DFT results

Calculations on Al4Si2SeS (C2) with HLE16 yield a calculated band-gap energy of 2.08 eV.
Calculations on HfAlGe (Cmcm) (biaxially strained by -0.75% in the (001) plane) with DFT-LDA yield a density of states N(E) averaged over approximately EF ± 0.2 eV of 0.430 states/eV per atom, a strain energy per atom of 1.058 meV atom⁻¹ and a mean in-plane stress σ∥ (positive = tensile) of -1.201 GPa.
Calculations on MnS (I-4m2) with r2SCAN+SOC yield a net magnetic moment μ of 0.00 Bohr magnetons per atom.
Calculations on C6H11I3N2O (P21/c) (at p = 2 GPa) with rVV10 yield a calculated lowest direct bandgap of 2.030 eV.
With MACE-MPA-0 (machine-learned potential), we obtain for CaGeTe2O8 (R-3m) an elastic stiffness constant C11 of 91.73 GPa, an elastic stiffness constant C12 of 141.9 GPa, an elastic stiffness constant C13 of -7.94 GPa, an elastic stiffness constant C33 of 99.93 GPa and an elastic stiffness constant C44 of -25.98 GPa.
Calculations on Li2CAs2 (I4/mmm) with AM05 (remark: doubtful) yield an average electron effective mass of 0.23 m_0.
With WC, we obtain for BeHg4Se5 (I-4) (+1.6% biaxial strain in the (100) plane) a calculated band-gap energy of 0.00 eV.
Calculations on CsRbSnF6 (P312) with HSE yield a calculated band-gap energy of 7.70 eV.
With GGA-PBEsol, we obtain for ZnAl2HfN4 (I-42m) a crystal density of 6.226 g/cm3, an average distance from each atom to its closest neighbor of 1.942 angstrom, an a-axis length of 4.492 angstrom, a lattice constant c of 9.357 angstrom and a mean distance d_avg of the 4 nearest atoms from the Hf site of 2.037 angstrom.
With GGA-PBEsol, we obtain for Rb2SiF6 (Fm-3m) a crystal density of 3.508 g/cm3, an average distance from each atom to its closest neighbor of 1.996 angstrom, an a-axis length of 8.399 angstrom and a mean distance d_avg of the 12 nearest atoms from the Rb site of 2.995 angstrom. When it is measured, the density is 3.332 g/cm³ and a = 8.47 Å (J1_1 (K2PtCl6 type), diffraction).
Calculations on a nanosheet of CrOCl (in-plane uniaxial ε = -0.5%, ⊥ shortest lattice translation) with LAK yield an ionisation energy of 6.71 eV.
Calculations on RaMnSeO6 (P312) (at p = 6 GPa) with r²SCAN yield a cell volume per atom of 13.5 Å³/atom.
With BEEF-vdW, we obtain for Cs2LiCoI6 (P-3m1) a calculated lowest direct bandgap of 0.945 eV.
With r2SCAN+rVV10, we obtain for Hf4TiTa (Amm2) a calculated band-gap energy of 0.00 eV.
With r²SCAN, we obtain for Ca3Al3Ge2NbO14 (P321) (remark: doubtful) a hole effective mass (harmonic mean over directions) of 2.531 m_0.
With PET-OMat-S (machine-learned potential), we obtain for Nb3Au (Pm-3n) a cell volume per atom of 18.0 Å³/atom. In the lab, it shows a volume of 17.73 Å³/atom (diffraction).
With r²SCAN, we obtain for TaNbPd6 (P-6m2) (-2% biaxial strain in the (11-20) plane) an a-axis length of 5.450 angstrom, a lattice constant c of 4.555 angstrom, a crystal density of 12.69 g/cm3, an average distance from each atom to its closest neighbor of 2.711 angstrom, a distance from palladium to the closest atom in its first coordination shell of 2.707 angstrom and a distance from palladium to the furthest atom in its first coordination sphere of 2.845 angstrom.
Calculations on Sr2ZrPbO6 (R3) with HLE17 yield an average electron effective mass of 0.52 m_0.
With vdW-DF3-opt2, we obtain for LiAg2VS3Se (Cm) a hole effective mass (harmonic mean over directions) of 0.723 m_0.
With AM05, we obtain for CdZn4S2Te3 (Cm) (remark: doubtful: it includes the strain energy of another functional's geometry) a formation energy from the elements of -0.42 eV per atom.
Calculations on Mg2Hg2ZnTe5 (R3m) (R3m-type order, 12% pairs of dissimilar atoms) with GGA-PBEsol yield an average electron effective mass of 0.06 m_0.
With GGA-PBEsol, we obtain for B2Al10AsP7Sb4 (Cm) a cell volume per atom of 22.1 Å³/atom.
Calculations on Rh4Zn3Sb (I4/mmm) with optB88-vdW (remark: doubtful: it includes the strain energy of another functional's geometry) yield a formation energy from the elements of -0.32 eV per atom.
With r²SCAN, we obtain for Ru3Ni2Cu (P4mm) (biaxially strained by -0.75% in the (001) plane) a density of states N(E) averaged over approximately EF ± 0.2 eV of 1.173 states/eV per atom, a strain energy per atom of 1.260 meV atom⁻¹ and a mean in-plane stress σ∥ (positive = tensile) of -2.123 GPa.
With N12, we obtain for Si4GeSn3 (P3m1) (biaxially strained by +1.6% in the (0001) plane) a density of states N(E) averaged over approximately EF ± 0.2 eV of 0.034 states/eV per atom, a strain energy per atom of 5.772 meV atom⁻¹ and a mean in-plane stress σ∥ (positive = tensile) of 2.355 GPa.
With HSE, we obtain for Ba2Sc2O5 (P4/mmm) an average electron effective mass of 0.72 m_0.
Calculations on La2PdCuSi4 (Amm2) (using the La2NiCuSi4 cell parameters) with PBEsol+SOC yield a density of states N(E) averaged over approximately EF ± 0.2 eV of 0.290 states/eV per atom.
Calculations on Cu2TiSe2Te (Imm2) with r2SCAN+rVV10 yield a calculated lowest direct bandgap of 0.597 eV.
Calculations on Nb3Ru (Pm-3n) (uniaxially strained by +1% along [111]) with PET-OMAD-S (machine-learned potential) yield a cell volume per atom of 16.7 Å³/atom.
With GGA-PBEsol, we obtain for Y8GaSb3Te4 (R-3m) a density of states N(E) averaged over approximately EF ± 0.4 eV of 0.333 states/eV per atom.
With MS-PBEl, we obtain for RaAs2O6 (P-31m) a cell volume per atom of 14.5 Å³/atom.
With WC, we obtain for Nb5Zn (P4/mmm) a density of states N(E) averaged over approximately EF ± 0.2 eV of 1.051 states/eV per atom.